MACE-MPA-0 (machine-learned potential) run on IrLaYZn in No. 216 finished: arithmetic mean of the Voigt and Reuss shear moduli = 25.43 GPa, polycrystalline Young's modulus (Hill) = 69.29 GPa, C11 = 123.8 GPa, C12 = 63.89 GPa, C44 = 22.80 GPa, Poisson's ratio (Voigt–Reuss–Hill average) = 0.362
Hartree-Fock+SOC run on tetragonal perovskite barium metaplumbate finished: average volume per atom = 15.3 A^3/atom; vs measured: BaPbO3 (C2/m): volume 15.47 Å³/atom (diffraction)
r²SCAN+SOC run on NbWCN in I41md finished: formation energy per atom = -0.36 eV per atom
PBEsol run on N₃Sc₂Zr in No. 71 finished: polycrystalline longitudinal sound velocity = 9.261 km s⁻¹, polycrystalline shear wave velocity = 5.676 km s⁻¹, elastic Debye temperature θ_D = 830.5 K
PET-OMAD-S (machine-learned potential) run on Hf₂MoRu in No. 123 finished: arithmetic mean of the Voigt and Reuss shear moduli = 52.29 GPa, polycrystalline Young's modulus (Hill) = 141.9 GPa, C11 = 227.0 GPa, C12 = 145.3 GPa, C13 = 120.4 GPa, C33 = 257.8 GPa
SevenNet-l3i5+D3(BJ) (machine-learned potential) run on ordered Mg₀.₅Zn₀.₅PbBr₄ in No. 12 finished: arithmetic mean of the Voigt and Reuss shear moduli = 8.86 GPa, polycrystalline Young's modulus (Hill) = 22.69 GPa, highest zone-center phonon frequency of the computed cell = 206.8 cm-1, enthalpy of mixing ΔH_mix from the P2/m end members MgPbBr₄ and ZnPbBr₄ = -0.002 meV/atom, Poisson's ratio (Voigt–Reuss–Hill average) = 0.280
PBEsol run on B2NP in Pmn21, at 12 GPa finished: lowest zone-center optical phonon frequency (negative if imaginary) = 203.1 cm-1
HSE06 run on AgF₂Rb in No. 166 finished: average volume per atom = 26.3 A^3/atom
HSE06@PBE run on NaRbS in No. 129, -1% strain applied along the [001] axis finished: theoretical minimum direct energy gap = 3.564 eV
SG4 run on Pd2PtAl in P4/mmm finished: formation energy per atom = -0.56 eV per atom
SevenNet-0 (machine-learned potential) run on F₆MoPb in No. 148 finished: average volume per atom = 19.3 A^3/atom
HSE06 run on S₃SbTl₃ in No. 8 finished: average volume per atom = 33.5 A^3/atom
PBEsol run on KRbS in No. 131 finished: elastic Debye temperature θ_D = 187.9 K
optB86b-vdW run on AsTeS2 in P1 (remark: doubtful) finished: average electron effective mass = 0.26 m0
r²SCAN run on ordered AgIn₀.₅Ga₀.₅O₂ in No. 164 (remark: without LO-TO splitting) finished: highest phonon wavenumber at q = 0 (without LO–TO splitting) = 670 cm-1
EAM (force field) run on AgPd₂Pt in No. 123 finished: arithmetic mean of the Voigt and Reuss shear moduli = 50.44 GPa, polycrystalline Young's modulus (Hill) = 137.2 GPa, C11 = 266.4 GPa, C12 = 107.8 GPa, C13 = 137.5 GPa, C33 = 187.3 GPa
EAM (force field) run on Fe₂Pd in No. 65 (remark: without LO-TO splitting) finished: highest phonon wavenumber at q = 0 (without LO–TO splitting) = 248 cm-1
HSE06 run on AgInSeSnTe₃ in No. 1 finished: a-axis lattice constant = 6.228 angstrom, lattice constant b = 6.280 angstrom, cell length c = 7.424 angstrom, ρ = 5.639 g/cm³, mean distance to the closest neighbouring atom = 2.683 angstrom
r²SCAN run on Al₂As₃Ga in No. 44 finished: average volume per atom = 22.8 A^3/atom
HSE06 run on RuAl3 in Pm-3n finished: DOS within ~0.2 eV of E_F = 0.303 states/eV per atom
PBEsol run on CdMoTi₂ in No. 123 (remark: doubtful) finished: Drude ħω_p (c-axis component) = 3.940 eV
LDA run on ordered ZnSn₀.₅Si₀.₅N₂ in No. 82, under biaxial strain of -2% in the (001) plane finished: strain energy per atom = 7.050 meV/atom, average in-plane stress (tensile positive) = -5.083 GPa
LDA run on GaLi₃ in No. 225, under biaxial strain of -1.2% in the (110) plane finished: average volume per atom = 14.5 A^3/atom
r²SCAN run on ordered Ga₀.₆In₀.₄Bi in No. 119 finished: formation energy per atom = -0.03 eV per atom